Calculated properties

At the PBEsol level, T1-phase sodium niobium oxide in Cmcm, #63 shows a volume of 11.8 Å³ per atom. In the lab, NaNbO3 (Pbcm) shows a volume of 11.88 Å³/atom (diffraction). According to PET-MAD-S 1.6 (machine-learned potential), ordered Sc0.8In0.2N in C2/m, #12 (-1.5% uniaxial strain along [010]) has a volume of 11.5 Å³ per atom. At the PBEsol level, NiHg4 in Im-3m (at 3 GPa) shows a volume of 21.0 Å³ per atom. According to SevenNet-l3i5 (machine-learned potential), TiNbO4 in Pmn2_1, #31 (+2.4% biaxial strain in the (100) plane) has a volume of 11.8 Å³ per atom. At the PBE level, MgCdGe2O6 in R3, #146 shows a volume of 10.9 Å³ per atom. According to PBE, LiPt7 in Fm-3m, #225 has a volume of 15.1 Å³ per atom. As measured, it has a volume of 14.41 Å³/atom (diffraction). According to PBEsol, Co3Pd in P-3m1, #164 has a volume of 11.6 Å³ per atom. At the revPBE level, Na2CdPb in F-43m, #216 shows a volume of 27.5 Å³ per atom. As measured, it has a volume of 25.22 Å³/atom (diffraction). At the MACE-MPA-0+D3(BJ) (machine-learned potential) level, GaAl2BN4 in P-6m2, #187 (remark: doubtful: it relaxed to a cell whose proportions differ from the given one's by over 8%) shows a volume of 10.9 Å³ per atom. According to PBEsol, C15 CaAl2 in Fd-3m, #227 has a volume of 21.0 Å³ per atom. Experiment gives it a volume of 21.49 Å³/atom (diffraction). According to PBE, Ga2BAs3 in P3m1, #156 has a volume of 20.4 Å³ per atom. At the MACE-MPA-0 (machine-learned potential) level, TaSbO5 in P2/m, #10 shows a volume of 14.2 Å³ per atom. At the PET-MAD-S 1.6 (machine-learned potential) level, Pd3Pb2S2 in R-3m, #166 (-1% uniaxial strain along [11-20]) shows a volume of 20.8 Å³ per atom. According to PBE+D3(BJ), Zr2Br3Cl5 in P1 has a volume of 29.6 Å³ per atom. At the r2SCAN+D3(BJ) level, SnSSe in P2_1/m, #11 shows a volume of 24.7 Å³ per atom. At the PBE level, SnGeSi in Cm, #8 (+2.4% biaxial strain in the (100) plane) shows a volume of 27.2 Å³ per atom. At the Stillinger-Weber (force field) level, Zn4SSe3 in Pm shows a volume of 22.1 Å³ per atom. According to PBE+D3(BJ), ordered W0.25Mo0.75Te2 in Pm, #6 (+1.5% biaxial strain in the (001) plane) has a volume of 24.5 Å³ per atom. According to GFN1-xTB (tight binding), ordered Si0.5Ge0.5 in P3m1, #156 (-0.8% biaxial strain in the (0001) plane) has a volume of 22.8 Å³ per atom. At the LDA level, W2MoS6 in P3m1, #156 (-3% biaxial strain in the (0001) plane) shows a volume of 16.3 Å³ per atom. At the PBE level, CdZnSSe in Pmm2, #25 (+2% biaxial strain in the (010) plane) shows a volume of 25.3 Å³ per atom. According to PET-MAD-S 1.6 (machine-learned potential), Hg4PTe2Br in Pmm2, #25 has a volume of 33.3 Å³ per atom. According to PBE+D3(BJ), ScTe2Bi3Se in R3m, #160 has a volume of 29.0 Å³ per atom. At the PET-OMat-S (machine-learned potential) level, MoRu in P-3m1, #164 shows a volume of 14.9 Å³ per atom. According to PBEsol, 1T-palladium diselenide (at 3 GPa) has a volume of 18.6 Å³ per atom. In experiments on PdSe2 (Pbca) at ambient pressure, the volume is 21.20 Å³/atom (diffraction). At the SevenNet-0 (machine-learned potential) level, Ti3Sb in Pm-3n shows a volume of 17.8 Å³ per atom. Experimentally, it has a volume of 17.76 Å³/atom (diffraction). According to PW91, Cu2AlSe2 in I4/mmm, #139 has a volume of 18.5 Å³ per atom. At the revPBE level, Cs2SnClI5 in I4mm, #107 (at 4 GPa) shows a volume of 38.2 Å³ per atom. At the PBE level, copper monoselenide in Fm-3m, #225 shows a volume of 16.9 Å³ per atom. In experiments on CuSe (P63/mmc), the volume is 19.31 Å³/atom (diffraction). According to r2SCAN, ordered Ge0.25Si0.75 in P-4m2, #115 has a volume of 20.7 Å³ per atom. At the PET-OMat-S (machine-learned potential) level, Ga2AlAs3 in Cm, #8 shows a volume of 23.7 Å³ per atom. According to PBE, Rb2TaNbS6 in Fm-3m has a volume of 23.4 Å³ per atom.